First-principles data

rhombohedral LuSc2AlO6 (space group R3) was studied in MACE-MPA-0 (machine-learned potential), where its volume equals 12 Å³ per atom.
SOCl2 (space group P21/m) (at 1 GPa) was studied in r2SCAN+D3(BJ), where its volume equals 22 Å³ per atom.
AlBP2 (space group R3m) (at 4 GPa) was studied in mBEEF, where its volume equals 15 Å³ per atom.
Within r2SCAN+rVV10, trigonal CaInFeF6 (space group P3m1) is found to have a volume of 13 Å³ per atom.
Within HSEsol, tetragonal TaMoVCrC2 (space group P4mm) is found to have a volume of 11 Å³ per atom.
Within PET-MAD-S 1.6 (machine-learned potential), monoclinic ZnN6 (space group C2) is found to have a volume of 14 Å³ per atom.
rhombohedral PbSnSe2 (space group R3m) was studied in DFT (PBEsol), where its volume equals 28 Å³ per atom.
Within BLYP+D3(BJ), triclinic CdIn2TeSSe2 (space group P1) is found to have a volume of 29 Å³ per atom.
In7As2P5 (space group R3m) was studied in r2SCAN meta-GGA, where its volume equals 27 Å³ per atom.
Within GAM, YHfSb (space group I4/mmm) is found to have a volume of 25 Å³ per atom.
tetragonal Sc3CdGa2 (space group P4/mmm) was studied in DFT (PBEsol), where its volume equals 19 Å³ per atom.
Within DFT (PBEsol), trigonal Ga4N3As (space group P3m1) is found to have a volume of 14 Å³ per atom.
trigonal ZrSn2S4Se2 (space group P3m1) (ε_[11-20] = +3%, uniaxial) was studied in rVV10, where its volume equals 25 Å³ per atom.
Experiment gives ZrCl4 (P2/c) at ambient pressure a volume of 27.82 Å³/atom (diffraction). tetragonal ZrCl4 (space group I-42m) (under an applied pressure of 2 GPa) was studied in rVV10, where its volume equals 27 Å³ per atom.
Within r2SCAN meta-GGA, rhombohedral ordered In0.5Ga0.25Al0.25Sb (space group R3m) is found to have a volume of 32 Å³ per atom.
Within DFT-LDA, L11 CuNi is found to have a volume of 10 Å³ per atom.